| crystal | symmetry | system | method | remark | result | measured |
|---|---|---|---|---|---|---|
| SnMo3Se8 | R-3 | - | r²SCAN | - | minimum optical phonon frequency ω_min at the Γ point (imaginary modes negative) 61.89 cm-1 | - |
| ordered MgS0.25Se0.75 | Pm-3m | +1.6% uniaxial strain along [110], other dimensions held | GGA-PBEsol | - | energy difference ΔE with respect to the unstrained lattice 1.905 meV per atom; uniaxial normal stress (compression negative) 1.972 GPa | - |
| RbPS3 | Immm | - | GGA-PBEsol | - | a 6.916 Å; cell parameter along the b axis 8.477 Å; cell parameter along the c axis 9.229 Å; theoretical density 2.610 g cm⁻³; average nearest-neighbor distance ⟨dNN⟩ 2.316 Å | a = 6.953 Å (single crystal, 223 K, single-crystal X-ray diffraction, on the paper's own axes) |
| NbSnPtS6 | P3m1 | - | LDA | doubtful: it includes the strain energy of another functional's geometry | heat of formation -0.7 eV/atom | - |
| BaZnAg2Ga | I4mm | - | r²SCAN | - | theoretical density 6.953 g cm⁻³; average nearest-neighbor distance ⟨dNN⟩ 2.813 Å; a 4.844 Å; cell parameter along the c axis 9.938 Å; avg. distance from Zn to its 4 NNs 2.690 Å; avg. distance from Ag to its 4 NNs 2.688 Å | - |
| Au3Zn | P-6m2 | - | HSE12s | - | bulk elastic modulus 129 GPa | - |
| Ni2In-type MnCoGe | - | -1.5% uniaxial strain along [11-20] | SevenNet-0 (machine-learned potential) | - | energy difference ΔE with respect to the unstrained lattice 1.637 meV per atom; uniaxial normal stress (compression negative) -2.798 GPa | - |
| Ba4PC | P2/m | - | HSE | - | density of states within about 0.2 eV of the Fermi energy 0.485 states/eV per atom | - |
| Mg6ZrO8 | Fm-3m | - | PBEsol+U+D3(BJ)-ATM | doubtful | mh* (harmonic average over directions) 1.968 m0 | - |
| SrCdWMoO8 | I-4 | - | HSE | - | calculated Eg 4.3 eV | - |
| Ca6S5Se | C2/m | - | r²SCAN | - | ⟨dNN⟩ (Ca site, 6-fold coordination) 2.869 Å | - |
| SrCuBi | P6_3/mmc | - | optB88-vdW | - | heat of formation -0.6 eV/atom | - |
| Ni2GeS4 | I-42m | - | MACE-MPA-0 (machine-learned potential) | - | bulk elastic modulus 41 GPa | - |
| HfCu2Zn | P4/mmm | - | r²SCAN+SOC | - | density of states within about 0.2 eV of the Fermi energy 0.760 states/eV per atom | - |
| SC16 GaAs | - | - | GGA-PBEsol | - | minimum optical phonon frequency ω_min at the Γ point (imaginary modes negative) 60.75 cm-1; isotropic average of the lattice thermal conductivity tensor at 300 K 11.76 W/(m K); average κL at 300 K (isotopically pure) 11.83 W/(m K) | GaAs (F-43m): thermal conductivity 0.48 W/(cm K) (rounded guide value) |
| ZnGeN2 | R-3m | - | SevenNet-l3i5 (machine-learned potential) | - | GH 39.32 GPa; VRH Young's modulus 110.9 GPa; stiffness matrix element C11 370.7 GPa; stiffness matrix element C12 172.1 GPa; stiffness matrix element C13 117.2 GPa; stiffness matrix element C33 320.4 GPa | - |
| PbSe2 | I4/mcm | at 0.5 GPa | SOGGA | - | calculated Eg 0.0 eV | - |
| RbScS2 | P6_3/mmc | - | revTPSS | doubtful: it includes the strain energy of another functional's geometry | heat of formation -1.8 eV/atom | - |
| RbCdIrBrCl5 | P1 | - | GGA-PBEsol | - | volume per atom 30 Å3/atom | - |
| BaCaHf2O6 | Imm2 | - | GGA-PBEsol | - | minimum optical phonon frequency ω_min at the Γ point (imaginary modes negative) -65.13 cm-1; mean clamped-ion dielectric constant 4.632; polarization-averaged long-wavelength refractive index 2.152 | - |
| Au3Cu | I4/mmm | -1.2% biaxial strain in the (100) plane | EAM (force field) | without LO-TO splitting | ω_max(Γ) 173 cm-1 | - |
| LaOs2Al2B | P4/mmm | - | GGA-PBEsol | without LO-TO splitting | ω_max(Γ) 626 cm-1 | - |
| AuCu7 | Fm-3m | - | GGA-PBEsol | - | volume per atom 12 Å3/atom | - |
| TiSe | P-6m2 | - | HSE | - | minimum optical phonon frequency ω_min at the Γ point (imaginary modes negative) 266.5 cm-1 | - |
| Hf2Ti2O | P-3m1 | on the lattice of Hf2Zr2O | PBEsol+DMFT | - | long-time d-shell moment in the paramagnet (maximum over sites) 0.260 μB; largest instantaneous d-shell moment m_inst 1.692 μB; mass enhancement m*/m 1.279 | - |
| Zn2CdS2Se | Cmc2_1 | - | HSE | - | calculated Eg 2.5 eV | - |
| Zn2Cd3S3Te2 | R3m | - | r²SCAN | - | volume per atom 27 Å3/atom | - |
| Ba5SSe4 | Immm | - | LDA | doubtful: it includes the strain energy of another functional's geometry | heat of formation -2.1 eV/atom | - |
| AgCo2Al3 | P4/mmm | - | LDA | - | heat of formation -0.5 eV/atom | - |
| Cs2SiCl5Br | I4mm | - | PET-OMat-S+D3(BJ) (machine-learned potential) | - | bulk elastic modulus 13 GPa | - |
| CdS | P3_121 | - | GGA-PBEsol | - | theoretical density 5.459 g cm⁻³; cell parameter along the c axis 9.436 Å; ⟨dNN⟩ (S site, 4-fold coordination) 2.551 Å | CdS (phase not stated): density 4.82 g/cm³ (single crystal, hexagonal, class 6mm) |
| Ca2Rh3Zn | R-3m | - | rVV10 | - | heat of formation -0.5 eV/atom | - |